DFT results

Mg2ZnO3 (space group Immm)
functional: DFT-LDA
computed smallest direct gap: 3.576 eV

CaZn2PBr3 (space group Pm)
functional: DD-PBE0
computed smallest direct gap: 3.419 eV

TiRuCoGa (space group F-43m)
functional: HISS
remark: doubtful
computed smallest direct gap: 0.765 eV

RbScO2 (space group I-42d)
functional: HSEsol
computed smallest direct gap: 5.015 eV

VBiO5 (space group C2/c), +1.5% biaxial strain parallel to (001), zero out-of-plane strain
functional: r²SCAN
computed smallest direct gap: 1.290 eV

HgZn4SeTe4 (space group Cm)
functional: DSH
computed smallest direct gap: 1.619 eV

Pb5S4Te (space group R-3m), biaxial ε∥ = -2%, (11-20) plane
functional: HSE
computed smallest direct gap: 0.754 eV
energy relative to the unstrained cell: 7.388 meV/atom
mean in-plane stress, positive in tension: -2.176 GPa

Pb4HgS5 (space group R-3m)
functional: HSE
computed smallest direct gap: 1.006 eV

Pb4SnS3Se2 (space group Imm2), biaxial ε∥ = -2%, (100) plane
functional: GW (G0W0 from HSE06)
remark: doubtful: the gap is so narrow that the bands may be crossed or inverted
computed smallest direct gap: 0.329 eV

GeO (space group P2_13)
functional: rSCAN
computed smallest direct gap: 3.088 eV

Na2K3Br5 (space group C2/m), at the lattice parameters of Na2Tl3Br5
functional: HSE
computed smallest direct gap: 5.315 eV

LiO (space group P-62m), pressure: 6 GPa
functional: GGA-PBEsol
computed smallest direct gap: 2.932 eV
experiment: LiO (P63/mmc) at ambient pressure: optical gap 3.0 eV (powder, 295 K, UV/Vis diffuse reflectance)